DFT results

PET-OMat-S (machine-learned potential) gives RhCuIn3 (space group I4mm) a mean atomic volume of 19 A^3/atom.
In experiments on unstrained Pu2O2S (P-3m1), the volume is 18.13 Å³/atom (diffraction). GGA-PBEsol gives plutonium(III) oxysulfide (space group No. 164) (+0.8% strain applied along the [0001] axis) a mean atomic volume of 17 A^3/atom.
CHGNet 0.3.0 (machine-learned potential) predicts that CoGe2 (space group I4/mcm) has a mean atomic volume of 14 A^3/atom.
DFT-LDA gives oxygen (space group No. 136) (P = 2 GPa) a mean atomic volume of 12 A^3/atom.